DFT results

BaZnSbTe4 [P2_1/c] / DFT-r2SCAN / volume: 35.6 Å³/atom
Pt2TiSiS6 [Pm] / r2SCAN+rVV10 / volume: 21.0 Å³/atom
Ag2Zn3SiAs4 [Pmma] / r2SCAN+rVV10 / volume: 20.1 Å³/atom
TaO2 [Fm-3m] / DFT-r2SCAN / volume: 10.3 Å³/atom; vs experimental value: TaO2 (I41/a): volume 11.31 Å³/atom (diffraction)
MoSn3As6 [P21] / r2SCAN+rVV10 / volume: 21.8 Å³/atom
MgNi3P2 [Amm2] / DFT-r2SCAN / volume: 13.2 Å³/atom
MgMn8V3W4O24 [R3] / r2SCAN+U / volume: 11.1 Å³/atom
hexagonal Pd2Ge [P-62m] / DFT-PBEsol / volume: 14.7 Å³/atom
MgHg3O4 [P-1] / r2SCAN+rVV10 / volume: 14.9 Å³/atom
NbMn2 [P6_3/mmc] / DFT-r2SCAN / volume: 14.7 Å³/atom
Mn4AgAl3 [P4/mmm] / DFT-PBEsol / volume: 12.4 Å³/atom
HfTa2O7 [P21/c] / r2SCAN+rVV10 / volume: 11.7 Å³/atom
La3MoS6 [Pnnm] / r2SCAN+rVV10 / volume: 22.8 Å³/atom
Cu2PSe4F [I4/mmm] / r2SCAN+rVV10 / volume: 18.0 Å³/atom
Gd2SnO5 [R-3m] / r2SCAN+rVV10 / volume: 12.8 Å³/atom
AgInS2 [P2_1/m] / DFT-r2SCAN / volume: 22.7 Å³/atom; vs experimental value: AgInS2 (R-3m): volume 19.76 Å³/atom (diffraction)
YIrO4 [Pc] / DFT-r2SCAN / volume: 12.4 Å³/atom
Mn4Al9 [Fmm2] / DFT-r2SCAN / volume: 14.6 Å³/atom
LaMnHfO5 [Pbam] / r2SCAN+U / volume: 13.4 Å³/atom
MoN2 [P6_3/mmc] / DFT-r2SCAN / volume: 9.4 Å³/atom
CuMgMnPtSe4 [P3m1] / r2SCAN+rVV10 / volume: 19.5 Å³/atom
Ta2PtSn3 [P-3m1] / DFT-r2SCAN / volume: 24.2 Å³/atom
BaLaFeMoO6 [P-42c] / r2SCAN+U / volume: 12.9 Å³/atom
SrRhAl [P4/nmm] / DFT-r2SCAN / volume: 27.5 Å³/atom
KAlBi [P2_1/c] / DFT-r2SCAN / volume: 35.1 Å³/atom
Nb2VO5 [C2/c] / r2SCAN+U / volume: 11.7 Å³/atom
Zr3N4 [R-3m] / DFT-r2SCAN / volume: 12.3 Å³/atom; vs experimental value: Zr3N4 (I-43d): volume 10.94 Å³/atom (diffraction)
InGe3N3 [C2/m] / DFT-r2SCAN / volume: 16.8 Å³/atom
Ba2CuZrN3 [P2_1/c] / r2SCAN+rVV10 / volume: 19.8 Å³/atom
V2O5 [C2/c] / r2SCAN+rVV10 / volume: 13.1 Å³/atom; vs experimental value: V2O5 (Pmmn): volume 12.65 Å³/atom (diffraction)
Zn3AlSb3 [P3] / r2SCAN+rVV10 / volume: 23.7 Å³/atom
Ba2Sm2Mn4O11 [Ibam] / DFT-r2SCAN / volume: 12.4 Å³/atom